Simulation summary

crystal & symmetry & system & method & volume [Å³ per atom] & experimental value \\
\hline
BaSe3 & P-421m & - & HISS & 28.6 & volume = 28.15 Å³/atom (diffraction) \\
Hg$_7$Se$_3$Te$_4$ & R3m, no. 160 & - & DFT-HSE06 & 32.8 & - \\
Cd$_3$Hg$_3$Se$_5$Te & P3m1, no. 156 & - & Stillinger-Weber (force field) & 28.8 & - \\
Mg$_2$Si & Fm$\bar{3}$m, no. 225 & (001)-plane biaxial strain: +2% & DFT-r2SCAN & 21.8 & unstrained Mg2Si (Fm-3m): volume = 21.34 Å³/atom (diffraction) \\
Ca$_3$Zn$_2$Ga & P4/mmm, no. 123 & (100)-plane biaxial strain: -0.5% & r2SCAN+SOC & 24.2 & - \\
CsZnInBr$_4$Cl$_2$ & C2, no. 5 & - & DFT-HSE06 & 35.8 & - \\
HfTaSi & P4/nmm, no. 129 & - & DFT-r2SCAN & 17.7 & - \\
Pt$_3$Si & I4/mcm, no. 140 & - & DFT-PBEsol & 14.5 & - \\